With DFT (r2SCAN), we obtain for Sc5Os4Ga (Cmmm) a magnetic moment per atom of 0.00 μ_B/atom.
Calculations on a neutral sulfur vacancy (V$_{S}$) in SmSr$_{2}$KS$_{4}$ (#65) (S-rich chemical potentials) with DFT (r2SCAN) yield a defect formation enthalpy ΔH$_{f}$ of 5.29 eV.
Calculations on a (101)-oriented surface of Li$_{6}$TeS$_{2}$ (#71) with DFT (r2SCAN) yield a semilocal IP of 4.30 eV.
Calculations on In$_{2}$LiN$_{2}$ (#194) with DFT (r2SCAN) yield a G of 57 GPa and an elastic modulus of 145 GPa.
Calculations on Ti$_{3}$GeN$_{2}$ (#194) with DFT (r2SCAN) yield a formation energy of -1.50 eV per atom.
Calculations on a (110)-oriented surface of Co$_{3}$B (#82) with RPBE (remark: on (110), next to Co) yield a DFT-RPBE energy of side-by-side H$_{2}$O dissociation products of -0.34 eV.
Calculations on AlF$_{2}$ (#74) with hybrid DFT (HSE06) yield a calculated band gap of 1.77 eV.
With DFT (r2SCAN), we obtain for PtZn$_{34}$HgTe$_{36}$ (#25) a formation energy of -0.53 eV per atom.
Calculations on NiO$_{3}$H$_{2}$ (#19) with r2SCAN+U yield a magnetic moment per atom of 0.00 μ_B/atom.
Calculations on Bi$_{2}$Rh (#2) with optB86b-vdW yield a volume of 25.5 Å^3/atom. Experiment gives Bi2Rh (P21/c) a volume of 24.14 Å³/atom (diffraction).
With DFT (r2SCAN), we obtain for W$_{4}$Ti$_{2}$ScC$_{7}$ (#166) a formation energy of -0.50 eV per atom.
Calculations on Fe2Mo3O12 (R-3c) with r2SCAN+U yield a maximum local magnetic moment of 4.03 μB, a magnetisation μ$_{0M}$ of 0.00 T and a ferromagnetic stabilization energy relative to the lowest competing magnetic order of -6 meV per magnetic atom. In the lab, Fe2Mo3O12 (monoclinic, P21/c) shows an ordered moment of 4.34 μB (for Fe, 2 K, average over the Fe sites, powder neutron diffraction).
Calculations on Sc3Co3Al2Te (P4/nmm) with DFT (PBEsol) yield a density of 5.46 g/cm^3, an energy above the lowest-energy combination of other phases of 48 meV atom⁻¹ and a density of states at the Fermi level of 0.56 per eV per atom.
Calculations on Nb$_{4}$Ta$_{4}$Mn$_{4}$MgO$_{24}$ (#1) with hybrid DFT (HSE06) yield a calculated E$_{g}$^dir of 1.68 eV, a density of 6.52 g/cm^3 and an energy above the lowest-energy combination of other phases of 56 meV atom⁻¹.
With DFT (r2SCAN), we obtain for AlSi$_{10}$C$_{12}$P (#143) a K$_{0}$ of 224 GPa.
With DFT (r2SCAN), we obtain for a (10$\bar{1}$0)-oriented surface of Nb$_{2}$TaN$_{3}$ (#187) a γ$_{surf}$ of 2.94 J m⁻².
Calculations on cubic La$_{2}$O$_{3}$ with DFT (r2SCAN) yield a K$_{0}$ of 119 GPa. In the lab, La2O3 (A-type hexagonal, P-3m1) shows a bulk modulus of 113 GPa.
With r2SCAN+rVV10, we obtain for BaKTeF (#129) a formation energy of -2.48 eV per atom.
With DFT (r2SCAN), we obtain for SnClF$_{3}$ (#88) (remark: with most of the surface rearranged) a dominant facet family's share of the equilibrium crystal shape (ECS) area of 68 %, an equilibrium crystal shape (ECS) flatness of 1, an equilibrium crystal shape (ECS) elongation of 1.11 and an E$_{f}$ of a 5 nm nanoparticle of -2.210 eV per atom.
With DFT (r2SCAN), we obtain for Mn3Fe3As2S (P-62m) a density of 6.80 g/cm^3, a cohesive energy of the solid of 3.82 eV per atom and a density of states at the Fermi level of 0.432 per eV per atom.
Calculations on Ga$_{3}$W (#71) with DFT (r2SCAN) yield a formation energy of 0.15 eV per atom.
Calculations on a (101)-oriented surface of PdCs$_{8}$I$_{6}$ (#139) with r2SCAN+rVV10 yield a γ$_{surf}$ of 0.23 J m⁻².
With hybrid DFT (HSE06), we obtain for geikielite (TiMgO$_{3}$) a calculated E$_{g}$^dir of 5.39 eV, a density of 3.92 g/cm^3 and an energy above the lowest-energy combination of other phases of -9 meV atom⁻¹. Experiment gives it a band gap of 3.7 eV (298 K) and a density of 3.85 g/cm³ (hexagonal, 298 K).
Calculations on a (010)-oriented surface of TaCuO$_{3}$ (#62) with DFT (r2SCAN) yield a γ$_{surf}$ of 0.81 J m⁻².
With DFT (r2SCAN), we obtain for rock-salt CaTe a density of 4.29 g/cm^3 and a cohesive energy of the solid of 4.10 eV per atom. When CaTe (Fm-3m) is measured, the density is 4.33 g/cm³ (B1) and the cohesive energy is 662 kJ/mol, or 3.43 eV per atom (heats of formation).
With DFT (r2SCAN), we obtain for a (001)-oriented surface of Au$_{2}$PtZr (#59) (remark: on (001), nearest to Au) a dissociative adsorption barrier of gas-phase H$_{2}$ (r2SCAN) of 0.24 eV, a DFT-r2SCAN reaction barrier for H$_{2}$ dissociation from the adsorbed molecular precursor of 0.48 eV, a r2SCAN TS energy for H$_{2}$ dissociation relative to the gas-phase molecule and clean surface of 0.24 eV and a r²SCAN co-adsorption energy of adjacent H$_{2}$ fragments of -0.11 eV.
With hybrid DFT (HSE06), we obtain for Ba2SeS (R-3m) a magnetic moment per atom of 0.00 μ_B/atom.
With hybrid DFT (HSE06), we obtain for GeSCl$_{2}$ (#33) a calculated E$_{g}$^dir of 4.66 eV, a calculated energy gap including spin-orbit interaction of 4.59 eV, a density of 1.87 g/cm^3 and an energy above the lowest-energy combination of other phases of 8 meV atom⁻¹.
Calculations on Ga$_{2}$Rh$_{3}$Nb (#123) with DFT (r2SCAN) yield a density of 10.54 g/cm^3, an energy above the lowest-energy combination of other phases of 13 meV atom⁻¹, a cohesive energy of the solid of 5.43 eV per atom and a density of states at the Fermi level of 0.32 per eV per atom.
Calculations on W$_{4}$V$_{2}$B$_{2}$C$_{5}$ (#187) with DFT (r2SCAN) yield a formation energy of -0.33 eV per atom.
With DFT (r2SCAN), we obtain for NbGa$_{24}$B$_{7}$N$_{32}$ (#1) a G of 105 GPa and an elastic modulus of 266 GPa.
With DFT (r2SCAN), we obtain for NbTiB$_{2}$ (#63) a density of 6.15 g/cm^3, a cohesive energy of the solid of 6.74 eV per atom and a density of states at the Fermi level of 0.331 per eV per atom.